| Compound | Space group | System | Method | Remark | Result | measured |
|---|---|---|---|---|---|---|
| BaCd4Al12Se9S12 | Fmm2 | neutral Cd vacancy, Cd-rich | r2SCAN meta-GGA | - | ΔE_f 0.0 eV | - |
| orthorhombic ReO2 | - | - | r2SCAN meta-GGA | - | maximum local magnetic moment 0.36 Bohr magnetons; magnetization 0.00 T; energy of the lowest non-ferromagnetic order relative to the ferromagnetic state -31 meV per magnetic atom | - |
| Na2Ca11Mg21Ga2O36 | P-3m1, trigonal | - | PBE0 | - | volume per atom 11 A^3/atom | - |
| K2MgS2 | Ibam, orthorhombic | - | derived from HSE06, and from the study of self-trapping (r2SCAN, with the carrier's self-interaction removed), with any spin-orbit correction | - | calculated separation of the self-trapped hole level from the CBM (any SOC correction included in the gap) 2.86 eV | - |
| skutterudite CoAs3 | Im-3, cubic | - | r2SCAN meta-GGA | - | compression modulus 124 GPa | bulk modulus 101 GPa (skutterudite) |
| Nd3Y2Ge3 | P63/mcm | - | r2SCAN meta-GGA | 4f levels left out | calculated energy gap 0.0 eV | - |
| ThVN3 | Pnma, orthorhombic | no spin | r2SCAN meta-GGA | - | theoretical density 9.34 g/cm^3; energy of cohesion 6.44 eV atom⁻¹; electronic DOS g(E_F) 0.076 per eV per atom | - |
| Cr2Mn2SiB4 | Immm | (121) surface | r2SCAN meta-GGA | - | workfunction 4.9 eV | - |
| KNa5Ba3O6 | P21/m, monoclinic | - | PBE0 | - | ΔE_f -1.7 eV atom⁻¹ | - |
| ordered In0.25Al0.75S | P2/m, monoclinic | - | r2SCAN+rVV10 | - | compression modulus 30 GPa | - |
| Fe2O3 | C2/m, monoclinic | - | r2SCAN meta-GGA | - | volume per atom 14 A^3/atom | Fe2O3 (R-3c): volume 10.06 Å³/atom (diffraction) |
| B2 RuSi(110) slab | - | - | RPBE | on (110), nearest to Ru | RPBE activation energy for H2 dissociation from the gas phase 0.17 eV | - |